DFT results

- In3Ga4P6As (R3m), +1.5% biaxial strain in the (0001) plane: MACE-MPA-0+D3(BJ) (machine-learned potential) (remark: without LO-TO splitting) top zone-centre optical mode 361 cm-1
- Ca4AsSbO (I4mm): r²SCAN+D3(BJ) total (electronic + ionic) dielectric constant 17.9
- In3PAs2 (P3m1): PET-MAD-S 1.6 (machine-learned potential) heat of formation -0.37 eV atom⁻¹
- RbBrF2 (P63/mmc): LDA (remark: without LO-TO splitting) top zone-centre optical mode 528 cm-1
- Mg3HgO4 (P-6m2): BEEF-vdW bulk elastic modulus 99 GPa
- ZrHfSe2Te2 (P2/m): optB86b-vdW heat of formation -1.10 eV atom⁻¹
- CoNiB2 (Amm2): GGA-PBEsol bulk elastic modulus 304 GPa
- LiAg4F5 (I4/m): SevenNet-l3i5 (machine-learned potential) heat of formation -1.40 eV atom⁻¹
- MgZnO2 (Pmmn): GGA-PBEsol (remark: without LO-TO splitting) top zone-centre optical mode 527 cm-1
- CSi3 (P2/m): HSE12 calculated band gap E_g 0.00 eV
- AgCuAl6 (Fm-3m): r²SCAN electrical resistivity at 300 K 5.9 μΩ cm
- fct FePt, +3% strain applied along the [100] axis: HSE (remark: doubtful) strain energy per atom 8.472 meV atom⁻¹
- rutile MgF2 (P42/mnm): GGA-PBEsol density 3.166 g/cc, mean distance to the closest neighbouring atom 1.984 Å, a-axis length 4.625 Å, cell parameter along the c axis 3.055 Å, mean bond length between the Mg site and its 6 nearest neighbours 1.993 Å [experiment: density = 3.15 g/cm³ (sellaite, given as specific gravity), a = 4.62, c = 3.05 Å (rutile)]
- ZrNbAs (I4/mmm), +1.6% biaxial strain in the (001) plane, other dimensions held: r²SCAN average DOS within approximately ±0.2 eV of the Fermi level 0.510 states/eV per atom, strain energy per atom 10.35 meV atom⁻¹, average in-plane stress (σ_xx + σ_yy)/2 (tensile > 0) 5.391 GPa
- Ga4AlP2Bi2Sb (Cm): r²SCAN density 5.765 g/cc, mean distance to the closest neighbouring atom 2.502 Å, a-axis length 13.87 Å, lattice parameter b 4.199 Å, cell parameter along the c axis 10.31 Å, β (conventional cell) 119.4 °
- PdTe2 (P-3m1), -0.75% uniaxial strain along [0001]: TM mean atomic volume 23.9 Å³ per atom [experiment: unstrained PdTe2 (P-3m1): volume = 23.90 Å³/atom (113 K, diffraction)]
- Se (P3121): rev-vdW-DF2 (remark: doubtful) a-axis length 4.113 Å, cell parameter along the c axis 5.165 Å, mean distance to the closest neighbouring atom 2.459 Å, distance from selenium to the closest atom in its first coordination shell 2.459 Å, longest center-to-vertex distance in the Se coordination polyhedron 2.459 Å [experiment: a = 4.366, c = 4.959 Å (hexagonal (hP3))]
- AgCu4Sn (F-43m): vdW-DF-cx average DOS within approximately ±0.2 eV of the Fermi level 0.390 states/eV per atom
- MgTaAu2 (Pmmm): HSE average DOS within approximately ±0.2 eV of the Fermi level 0.457 states/eV per atom, mean Fermi velocity ⟨v_F⟩ 7.666 10⁵ m/s, VRH shear modulus G 52.07 GPa, polycrystalline Young's modulus (Hill) 138.0 GPa, Poisson's ratio (Hill) 0.325, isotropic aggregate V_P 3.750 km/s
- BaSr2O3 (P-3m1): r²SCAN mean atomic volume 18.5 Å³ per atom
- cubic SnTe, +3% strain applied along the [110] axis: r²SCAN mean atomic volume 32.7 Å³ per atom [experiment: unstrained SnTe (Fm-3m): volume = 31.11 Å³/atom (diffraction)]
- Mg5Se4Te (R3m): r²SCAN lowest optical-branch frequency at the BZ center (negative for an imaginary mode) 31.81 cm-1
- LaRu2GeSi (I4mm): r²SCAN+rVV10 average DOS within approximately ±0.2 eV of the Fermi level 0.407 states/eV per atom
- BaSr5O6 (P-62m): rigid-ion Morse (force field) isotropic aggregate V_S 2.594 km/s, Debye temperature from elastic constants 329.9 K
- Ga2O3 (Ia-3): GGA-PBEsol lowest optical-branch frequency at the BZ center (negative for an imaginary mode) 139.3 cm-1, mean clamped-ion dielectric constant 4.325, n_avg (long-wavelength limit, mean over directions) 2.080, refractive index difference n_e − n_o 0.000 [experiment: Ga2O3 (C2/m): refractive index = 1.93; Ga2O3 (β, C2/m): electronic permittivity = 3.6]
- ZnSnSe (P3m1): MS-PBEl mean atomic volume 22.4 Å³ per atom
- TaWSe3S (Pm): HSE06+D3(BJ) heat of formation -0.85 eV atom⁻¹
- Ga2Al5P4As3 (R3m): PET-MAD-S 1.6 (machine-learned potential) bulk elastic modulus 74 GPa
- Al5As4Sb (I-4): GGA-PBEsol (remark: doubtful) conduction-band effective mass 0.31 m₀
- monoclinic ZrO2, -2.4% strain applied along the [010] axis: r²SCAN calculated band gap E_g 4.32 eV [experiment: unstrained ZrO2 (P21/c): band gap = 5.5 eV]
- V2MoN3 (R32): HSE average DOS within approximately ±0.2 eV of the Fermi level 0.285 states/eV per atom, VRH shear modulus G 287.4 GPa, polycrystalline Young's modulus (Hill) 692.1 GPa, elastic stiffness coefficient c11 746.0 GPa, elastic stiffness coefficient c12 188.6 GPa, elastic stiffness coefficient c13 172.1 GPa
- Ba2Sr2ZnAu (P-4m2): MACE-MPA-0 (machine-learned potential) bulk elastic modulus 19 GPa